Simulation summary

Crystal & Space group & System & Method & Result & expt. \\
\hline
HgCd₃S₂Te₂ & #156 & - & DFT-r2SCAN & average volume per atom 30.2 Å3/atom & - \\
PtY₂O₂ & #139 & - & DFT-r2SCAN & calculated band gap E_g 0.00 eV & - \\
Cu₄Ni₂Y & #139 & - & HISS & near-Fermi-level density of states (DOS, window half-width ≈ 0.2 eV) 0.312 states/eV per atom & - \\
ZnLiNaS₂ & #156 & - & DFT-HSE06 & calculated band gap E_g 3.04 eV & ZnLiNaS2 (alloy, P-3m1): band gap = 3.41 eV (UV-Vis transmission) \\
Ni₂SrBaSi₂ & #74 & - & BEEF-vdW & average volume per atom 25.4 Å3/atom & - \\
LuCoPO & P4/nmm & -0.75% biaxial strain in the (001) plane & DFT-HSE06 & calculated band gap E_g 0.00 eV & - \\
HfSn4S10 & C2/m & - & r²SCAN+rVV10 & frequency of the lowest Γ-point optical mode (negative values denote imaginary frequencies) 37.88 cm^-1 & - \\
ordered CaSe₀.₂₅Te₀.₇₅ & #65 & +3% uniaxial strain along [010], other dimensions held & DFT-PBEsol & static dielectric constant ε_0 14.0 & - \\
LiIr₂Zr & #123 & on the lattice of ZrIr2Zn & DFT-HSE06 & near-Fermi-level density of states (DOS, window half-width ≈ 0.2 eV) 0.455 states/eV per atom & - \\
SrNbNiAs2 & I-4m2 & - & PET-OMat-S (machine-learned potential) & E_form -0.67 eV atom⁻¹ & - \\
SnNi₃ & #139 & - & DFT-PBEsol & near-Fermi-level density of states (DOS, window half-width ≈ 0.2 eV) 0.641 states/eV per atom; average band velocity magnitude at E_F 3.951 10⁵ m/s; direction-averaged Drude plasma frequency 5.083 eV; basal-plane Drude plasma energy ħω_p 4.332 eV; c-axis Drude plasma frequency 6.321 eV; ⟨ρλ⟩ (orientational average) 9.286 10⁻¹⁶ Ω m² & - \\
Pt₂Y₂La₂O & #139 & - & DFT-r2SCAN & E_form -1.71 eV atom⁻¹ & - \\
wolframite-type gallium tantalate & - & -2.4% biaxial strain in the (001) plane & TASK & calculated direct band gap 4.971 eV & - \\
InPt₃ & #194 & - & DFT-PBEsol & ρ(300 K) 31.4 μΩ-cm & - \\
InAsO₄ (indium arsenate) & #63 & - & TM & average volume per atom 12.9 Å3/atom & - \\
MgYScPd2 & I-4m2 & - & DFT-PBEsol & E_form -0.61 eV atom⁻¹ & - \\